When B3 aluminum arsenide ((001) plane strained biaxially by -2.25%) is calculated with GGA-PBEsol, the bulk modulus K is 79 GPa. In experiments on unstrained AlAs (zincblende, F-43m), the bulk modulus is 77 GPa. We ran PET-OMAD-S (machine-learned potential) on the lanthanum silver antimonide LaAgSb$_{2}$ in P4/nmm and found that its bulk modulus K is 66 GPa. As measured, it has a bulk modulus of 67.5 GPa (tetragonal ZrCuSiAs-type, powder, 300 K, synchrotron XRD under pressure). When Ba2TeSe in P4/mmm is calculated with PET-OMAD-S (machine-learned potential), the bulk modulus K is 34 GPa. When NbP in I41md is calculated with PET-OMAD-S (machine-learned potential), the bulk modulus K is 176 GPa. Measurements on it find a bulk modulus of 207 GPa (synchrotron XRD in a diamond anvil cell). We ran PET-MAD-S 1.6 (machine-learned potential) on AuCuIn2 in P-3m1 and found that its bulk modulus K is 77 GPa. When the Cd-Ag compound CdAg in Pm$\bar{3}$m is calculated with GGA-PBEsol, the bulk modulus K is 100 GPa. When xenotime yttrium phosphate in I4$_{1}$/amd is calculated with GGA-PBEsol, the bulk modulus K is 147 GPa. In the lab, YPO4 (I41/amd) shows a bulk modulus of 132 GPa (zircon, ultrasound). When AuCu3-type YIn$_{3}$ is calculated with PET-MAD-S 1.6 (machine-learned potential), the bulk modulus K is 53 GPa. When the hafnium vanadium niobium nitride HfVNb$_{2}$N$_{4}$ in P$\bar{6}$m2 is calculated with GGA-PBEsol, the bulk modulus K is 318 GPa. We ran GGA-PBE on rock-salt NaCl in Fm-3m and found that its bulk modulus K is 24 GPa. In experiments on it, the bulk modulus is 24 GPa (rock salt). We ran GGA-PBEsol on w-boron nitride in P6$_{3}$mc (+4.5% [1$\bar{1}$00]/[0001] shear strain) and found that its bulk modulus K is 386 GPa. Experiment gives unstrained BN (wurtzite, P63mc) a bulk modulus of 410 GPa. We ran GGA-PBEsol on HgGa2 in Fm-3m and found that its bulk modulus K is 52 GPa. When SnSi2 in P3m1 is calculated with GGA-PBEsol, the bulk modulus K is 68 GPa. We ran GGA-PBEsol on L12 NbZn$_{3}$ in Pm$\bar{3}$m and found that its bulk modulus K is 139 GPa. When Ti3AlGe in Pm-3m is calculated with GGA-PBEsol, the bulk modulus K is 97 GPa. When rock-salt RbCl in Fm-3m is calculated with GGA-PBEsol, the bulk modulus K is 17 GPa. As measured, it has a bulk modulus of 15.6 GPa (ultrasonic). When GaAl$_{2}$NP$_{2}$ in P3m1 is calculated with GGA-PBEsol, the bulk modulus K is 103 GPa. When the Ti-Rh-Co-Al compound TiRhCoAl in P4mm is calculated with MACE-MPA-0 (machine-learned potential), the bulk modulus K is 190 GPa. When the Ru-Rh-Al compound RuRhAl$_{2}$ in P4/mmm (superlattice with 1/1 periodicity) is calculated with PET-OMAD-S (machine-learned potential), the bulk modulus K is 197 GPa. When the tantalum vanadium tungsten carbide TaVWC$_{2}$ in R3m is calculated with GGA-PBEsol, the bulk modulus K is 303 GPa. When TaRuCN in P3m1 is calculated with GGA-PBEsol, the bulk modulus K is 242 GPa. We ran PET-OMAD-S (machine-learned potential) on the silver aluminum indium telluride Ag$_{2}$AlInTe$_{4}$ in I$\bar{4}$ and found that its bulk modulus K is 44 GPa. We ran GGA-PBEsol on the Ti-Fe-Re compound Ti$_{4}$FeRe$_{3}$ in Im$\bar{3}$m and found that its bulk modulus K is 236 GPa. We ran PET-OMAD-S (machine-learned potential) on antifluorite Li2Se in Fm-3m and found that its bulk modulus K is 34 GPa. When the zirconium vanadium nitride ZrVN in P4/nmm is calculated with r²SCAN, the bulk modulus K is 232 GPa. We ran GGA-PBEsol on Al$_{3}$P$_{2}$As in P3m1 and found that its bulk modulus K is 82 GPa. We ran GGA-PBE on antifluorite Na2S in Fm-3m and found that its bulk modulus K is 28 GPa. Experimentally, it has a bulk modulus of 49.4 GPa (antifluorite). We ran GGA-PBEsol on alpha-molybdenum diboride (at p = 5 GPa) and found that its bulk modulus K is 341 GPa. When MoB2 (P6/mmm) is measured, the bulk modulus is 317 GPa (powder, synchrotron XRD in a diamond anvil cell to 32.1 GPa). We ran GGA-PBEsol on indium(I) iodide in P6$_{3}$/mmc (with the lattice vectors of LaI) and found that its bulk modulus K is 30 GPa. We ran GGA-PBEsol on SrGaSiH in P3m1 ((0001) plane strained biaxially by -2%) and found that its bulk modulus K is 64 GPa. When CuAu-ordered In$_{0.5}$Ga$_{0.5}$Sb in P$\bar{4}$m2 is calculated with PET-OMAD-S (machine-learned potential), the bulk modulus K is 43 GPa. We ran GGA-PBEsol on the Li-Ir-Ga compound LiIrGa$_{2}$ in Fm$\bar{3}$m and found that its bulk modulus K is 140 GPa.